Simulation summary

Q: What does SevenNet-l3i5 (machine-learned potential) give for Co4Pd (space group Cmcm) (remark: without LO-TO splitting)?
A: The top optical phonon is 291 cm-1.

Q: What does MACE-MPA-0 (machine-learned potential) give for BaSrPtO₄ (space group I4mm) (remark: without LO-TO splitting)?
A: The top optical phonon is 538 cm-1.

Task: estimate the PET-OMAD-S (machine-learned potential) result for cubic Laves phase LuAl₂ (remark: without LO-TO splitting).
Answer: top optical phonon 418 cm-1

Task: estimate the DFT-PBE result for ZnTe (space group F-43m) (+1% biaxial strain in the (001) plane) (remark: without LO-TO splitting).
Answer: top optical phonon 165 cm-1
Measurements on unstrained ZnTe (zinc blende, F-43m) find a highest zone-centre phonon of 177 cm⁻¹ (single crystal, 300 K, off-resonance Raman).

Q: What does PBE+D3(BJ) give for 1T-platinum diselenide (space group P3̄m1) ((0001) in-plane biaxial strain of -1%) (remark: without LO-TO splitting)?
A: The top optical phonon is 219 cm-1.

Q: What does PET-MAD-S 1.6 (machine-learned potential) give for TiSiC2 (space group P63mc) (-1% biaxial strain in the (0001) plane) (remark: without LO-TO splitting)?
A: The top optical phonon is 846 cm-1.

Q: What does PET-OMat-S (machine-learned potential) give for TaCoAl₂ (space group I4/mmm) (remark: not the ground state; without LO-TO splitting)?
A: The top optical phonon is 330 cm-1.

Q: What does DFT-PBE give for Si₂P₂O (space group Cmc2₁) (remark: without LO-TO splitting)?
A: The top optical phonon is 866 cm-1.

Task: estimate the PET-OMAD-S (machine-learned potential) result for zinc silicon nitride (space group P3m1) (remark: without LO-TO splitting).
Answer: top optical phonon 1003 cm-1

Q: What does DFT-PBE give for alpha-potassium hydrogen difluoride (uniaxially strained by +0.75% along [100]) (remark: without LO-TO splitting)?
A: The top optical phonon is 1511 cm-1.
As measured, unstrained KHF2 (I4/mcm) has a highest zone-centre phonon of 1450 cm⁻¹ (infrared absorption between 90 and 293 K).

Task: estimate the PBE+D4 result for cubic SrF2 (space group Fm-3m) (at 4 GPa) (remark: without LO-TO splitting).
Answer: top optical phonon 303 cm-1
Experiment gives SrF2 (fluorite, Fm-3m) at ambient pressure a highest zone-centre phonon of 383 cm⁻¹ (300 K).

Q: What does DFT-PBE give for L12 tantalum trialuminide (in the TaIr₃ lattice) (remark: without LO-TO splitting)?
A: The top optical phonon is 362 cm-1.

Q: What does AM05 give for half-Heusler NiTiSb (in the NiMnSb lattice) (remark: without LO-TO splitting)?
A: The top optical phonon is 242 cm-1.

Task: estimate the SevenNet-l3i5 (machine-learned potential) result for PdTiGe (space group P4/nmm) (remark: without LO-TO splitting).
Answer: top optical phonon 249 cm-1

Q: What does DFT-PBEsol give for KYOS (space group Pmm2) (remark: without LO-TO splitting)?
A: The top optical phonon is 425 cm-1.

Q: What does rev-vdW-DF2 give for boron arsenide (space group P6₃/mmc) (+1% biaxial strain parallel to (0001), zero out-of-plane strain) (remark: without LO-TO splitting)?
A: The top optical phonon is 781 cm-1.
Experiment gives unstrained BAs (zinc blende, F-43m) a highest zone-centre phonon of 698 cm⁻¹ (single crystal, 294 K, Raman spectroscopy).

Q: What does SevenNet-l3i5 (machine-learned potential) give for Mg₂Ge₃O₈ (space group P6₃mc) (remark: without LO-TO splitting)?
A: The top optical phonon is 733 cm-1.

Task: estimate the PET-OMat-S+D3(BJ) (machine-learned potential) result for YAgSTe (space group Pmm2) (remark: without LO-TO splitting).
Answer: top optical phonon 318 cm-1

Q: What does DFT-PBE give for RbTe₂O₆ (space group Fd3̄m) (in the CsTe₂O₆ lattice) (remark: without LO-TO splitting)?
A: The top optical phonon is 524 cm-1.

Q: What does DFT-PBEsol give for CdHgTe₂ (space group P3m1) (uniaxially strained by -2% along [112̄0]) (remark: without LO-TO splitting)?
A: The top optical phonon is 146 cm-1.

Task: estimate the PET-MAD-S 1.6 (machine-learned potential) result for HfTiNbN₃ (space group P3m1) (remark: without LO-TO splitting).
Answer: top optical phonon 551 cm-1

Task: estimate the RPBE result for BaSr₂O₃ (space group P3̄m1) (uniaxially strained by -1% along [0001]) (remark: without LO-TO splitting).
Answer: top optical phonon 411 cm-1

Task: estimate the MACE-MPA-0 (machine-learned potential) result for Cs₂Na₂Sb₂O₅ (space group Cm) (remark: without LO-TO splitting).
Answer: top optical phonon 678 cm-1

Task: estimate the RPBE result for InGaAlP₃ (space group P3m1) (remark: without LO-TO splitting).
Answer: top optical phonon 422 cm-1